SnPtMgLi (F-43m, No. 216) by r²SCAN (remark: doubtful: it includes the strain energy of another functional's geometry) => E_f -0.7 eV/atom
In2ScYN4 (P4mm, No. 99) by GGA-PBEsol => E_f -0.9 eV/atom
MgGeN2 (R3m, No. 160) by PET-OMAD-S (machine-learned potential) => E_f -0.5 eV/atom
ScAgS2 (R-3m, No. 166) by GGA-PBEsol => E_f -1.2 eV/atom
RuIrGeV (P4mm, No. 99) by r²SCAN => E_f -0.2 eV/atom
In2ScN3 (P-3m1) by LDA (remark: doubtful: it includes the strain energy of another functional's geometry) => E_f -1.0 eV/atom
ScC2 (P6/mmm, No. 191) by r²SCAN => E_f 0.4 eV/atom
BAl2AsSb2 (I-4m2, No. 119) by PET-OMAD-S+D3(BJ) (machine-learned potential) => E_f 0.1 eV/atom
SnCu2 (I4/mmm) by PET-MAD-S 1.6 (machine-learned potential) => E_f 0.1 eV/atom
tetragonal SrSi2 by GGA-PBEsol => E_f -0.4 eV/atom [expt.: formation enthalpy = -120.9 kJ/mol, or -0.4177 eV/atom (298 K, Knudsen effusion mass spectrometry and weight loss)]
Al2RuNb (I-4m2, No. 119) by PET-OMat-S (machine-learned potential) => E_f -0.3 eV/atom
Ag3Ni (P-6m2, No. 187) by GGA-PBEsol => E_f 0.2 eV/atom